Sn4SSeTe2 (C2/m) by DFT-PBE -> volume 29.9 Å³/atom
ordered Ge0.25Si0.75O2 (P3), -1% biaxial strain in the (10-10) plane by DFT-PBE -> lattice constant c 8.756 Å, density 2.397 g/cm³, mean distance to the nearest neighbour 1.638 Å, shortest distance from O to its first shell of neighbours 1.616 Å, longest distance from O to its first shell of neighbours 1.763 Å, strain normal to the (10-10) plane 0.443 %
Zr2LaNaO6 (Amm2) by vdW-DF-cx -> volume 13.9 Å³/atom
AgRbO (I4/mmm), -1% biaxial strain in the (100) plane by DFT-PBEsol -> energy relative to the unstrained cell 0.894 meV/atom, mean in-plane stress, positive in tension -0.537 GPa
SrBaNBr (R3m), +2.4% uniaxial strain along [0001] by HSE06@PBE -> calculated smallest direct gap 2.690 eV
FePt3 (P4/mmm), +3.6% biaxial strain in the (001) plane by revPBE -> density of states within about 0.4 eV of the Fermi level 0.942 states/eV per atom, largest spin moment on one atom 3.299 μB [measured: unstrained FePt3 (Cu3Au type, Pm-3m): ordered moment = 3.3 μB (for Fe, atomically ordered, neutron diffraction)]
Co3CdO4 (P-4m2) by PET-OMat-S (machine-learned potential) (remark: not the ground state) -> volume 13.3 Å³/atom
ordered Mg0.25Cd0.5Zn0.25S (P3m1), -0.8% uniaxial strain along [11-20] by DFT (LDA) -> calculated band gap 1.16 eV
NbYO4 (P-4m2) by DFT-PBEsol (remark: doubtful) -> electron effective mass 0.61 m_e
ordered SrHf0.5Ti0.5O3 (Pmm2), -1.2% biaxial strain in the (001) plane by DFT-PBEsol -> volume 12.7 Å³/atom
WSiC2 (P3m1) by LAK -> density of states within about 0.2 eV of the Fermi level 0.358 states/eV per atom
ordered Ge0.25Si0.75C (R3m), at 15 GPa by DFT-PBEsol -> volume 10.1 Å³/atom
clinopyroxene MgGeO3 (C2/c), at 6 GPa by PET-MAD-S 1.6+D3(BJ) (machine-learned potential) -> volume 10.3 Å³/atom [measured: MgGeO3 (C2/c) at ambient pressure: volume = 10.88 Å³/atom (293 K, diffraction)]
Cu3BiP2Cl2 (Fmm2), at 3 GPa by DFT-PBE -> volume 19.8 Å³/atom
hexagonal BN, +2.4% uniaxial strain along [1-100] by GW (G₀W₀@PBE) -> calculated smallest direct gap 4.994 eV [measured: BN (hexagonal layered, P63/mmc): smallest direct gap = 6.36 eV (film, 300 K, photocurrent excitation spectroscopy)]
AlFe3H (Pm-3m), -2.4% uniaxial strain along [110], other dimensions held by DFT (LDA) -> density of states within about 0.2 eV of the Fermi level 1.095 states/eV per atom, spin polarisation near the Fermi level -43.57 %, largest spin moment on one atom 1.877 μB
InBiO2Se (I4mm) by vdW-DF-cx -> formation energy -1.05 eV/atom
ordered Cd0.5Hg0.5Te (P3m1), -3% uniaxial strain along [11-20] by DFT-r2SCAN -> volume 35.1 Å³/atom
Ni6BSi2 (P-62m), +1.5% shear strain between [1-100] and [11-20] by AM05 -> density of states within about 0.2 eV of the Fermi level 0.446 states/eV per atom
ZrGeTe (P4/nmm), -2.4% uniaxial strain along [001] by DFT (LDA) -> volume 20.4 Å³/atom [measured: unstrained ZrGeTe (P4/nmm): volume = 21.42 Å³/atom (diffraction)]
Zr2AlLiO6 (Pmm2) by rigid-ion Morse (force field) (remark: without LO-TO splitting) -> highest zone-center phonon 949 cm-1
TiVNbHfO8 (Pmmm) by DFT-PBEsol -> volume 11.1 Å³/atom
orthorhombic NiSi (Pnma) by DFT-PBE -> longest distance from Si to its first shell of neighbours 2.680 Å
AlAg (Cmmm), at 10 GPa by DFT (LDA) -> calculated band gap 0.00 eV
SbSe3 (P4/mmm) by DFT-PBE (remark: doubtful) -> mean Fermi velocity 10.53 10⁵ m/s
TiCoPdSn (F-43m), at 15 GPa by DFT-PBEsol -> lattice constant a 6.054 Å, density 9.934 g/cm³, mean distance to the nearest neighbour 2.622 Å, mean distance from the Co site to its 8 nearest neighbours 2.622 Å
InYSe2Cl2, free-standing 2D crystal, on the lattice of YInTe2Cl2 by DFT-PBEsol -> hole mass (harmonic mean over directions) 2.812 m_e
cubic MnKF3 by DFT-PBEsol (remark: not the ground state) -> magnetic moment 1.00 μB/atom
NbAlCr2Se6 (R3) by DFT-PBE -> density of states within about 0.2 eV of the Fermi level 0.297 states/eV per atom, spin polarisation near the Fermi level -68.07 %, largest spin moment on one atom 2.724 μB
V3ZrN4 (Cmmm) by revPBE (remark: not the ground state; doubtful) -> magnetic moment 0.20 μB/atom
BiAl10InBa10 (Pmm2), +0.8% biaxial strain in the (001) plane by DFT-PBE -> density of states within about 0.4 eV of the Fermi level 0.530 states/eV per atom
InS, sheet, +2.4% uniaxial strain along a shortest lattice vector by DFT-PBEsol -> electron affinity 4.62 eV